First-principles data

wurtzite aluminum nitride [No. 186]; DFT-PBE; a-axis lattice constant: 3.130 Å; c: 5.018 Å; volumetric mass density: 3.198 g/cc; mean NN distance: 1.902 Å; vs experiment: a = 3.111, c = 4.979 Å (wurtzite), density = 3.255 g/cm³
TiVP4O14 [P1], -1% biaxial strain in the (001) plane; DFT-PBE; a-axis lattice constant: 4.841 Å; b lattice parameter: 6.887 Å; c: 8.216 Å; volumetric mass density: 2.803 g/cc; mean NN distance: 1.575 Å; d_min(O–first shell): 1.519 Å
BInSb2 [No. 156]; DFT-PBEsol; a-axis lattice constant: 4.037 Å; c: 7.142 Å; volumetric mass density: 6.080 g/cc; mean NN distance: 2.424 Å; d_min(Sb–first shell): 2.275 Å; first-shell Sb bond distance (max.): 2.424 Å
tetragonal PbTiO3 [P4mm], -0.8% uniaxial strain along [001]; DFT-PBE; a-axis lattice constant: 3.848 Å; c: 4.723 Å; volumetric mass density: 7.198 g/cc; mean NN distance: 1.994 Å; d_min(Ti–first shell): 1.748 Å; first-shell Ti bond distance (max.): 1.748 Å; vs experiment: unstrained PbTiO3 (P4mm): density = 7.78 g/cm³ (ceramic); unstrained PbTiO3 (tetragonal perovskite, P4mm): a = 3.904, c = 4.152 Å (300 K)
GeIn2O7Si [No. 8]; DFT-PBEsol (remark: doubtful); a-axis lattice constant: 6.600 Å
HfNb2O8Zr [No. 25], under biaxial strain of +2.25% in the (001) plane; DFT-PBE; a-axis lattice constant: 3.658 Å; b lattice parameter: 3.669 Å; c: 10.25 Å; volumetric mass density: 7.041 g/cc; mean NN distance: 2.074 Å; d_min(Nb–first shell): 2.060 Å
CuO [P42/mmc], at 6 GPa; DFT-PBE; a-axis lattice constant: 2.903 Å; c: 5.167 Å; volumetric mass density: 6.069 g/cc; mean NN distance: 1.943 Å; d_min(O–first shell): 1.943 Å; first-shell O bond distance (max.): 1.943 Å; vs experiment: CuO (tenorite, C2/c) at ambient pressure: density = 6.509 g/cm³ (299 K, X-ray density)
AlBiO6Sc2 [No. 146]; DFT-PBE; a-axis lattice constant: 5.394 Å; c: 14.57 Å; volumetric mass density: 5.724 g/cc; mean NN distance: 2.021 Å; d_min(Sc–first shell): 2.064 Å; first-shell Sc bond distance (max.): 2.255 Å
Mo3N4W [No. 10], under biaxial strain of -1.2% in the (010) plane; DFT-r2SCAN; a-axis lattice constant: 4.866 Å; b lattice parameter: 2.874 Å; c: 5.628 Å; volumetric mass density: 11.13 g/cc; mean NN distance: 2.153 Å; d_min(Mo–first shell): 2.151 Å
TlInSeTe [Ima2], +2% biaxial strain in the (010) plane; DFT-PBEsol; a-axis lattice constant: 7.074 Å; b lattice parameter: 8.076 Å; c: 8.368 Å; volumetric mass density: 7.305 g/cc; mean NN distance: 2.887 Å; d_min(Tl–first shell): 3.462 Å
Cd2MgO4Sn [No. 99], 7.5 GPa; DFT-PBE; a-axis lattice constant: 3.914 Å; c: 6.976 Å; volumetric mass density: 6.710 g/cc; mean NN distance: 2.118 Å; d_min(Cd–first shell): 2.296 Å; first-shell Cd bond distance (max.): 2.302 Å
ε-FeHO2; DFT-r2SCAN; a-axis lattice constant: 3.019 Å; b lattice parameter: 4.460 Å; c: 5.007 Å; volumetric mass density: 4.376 g/cc; mean NN distance: 1.403 Å; vs experiment: a = 2.994, b = 4.432, c = 4.937 Å (diffraction, on the paper's own axes); FeHO2 (goethite, Pnma): density = 4.37 g/cm³ (mineral specific gravity)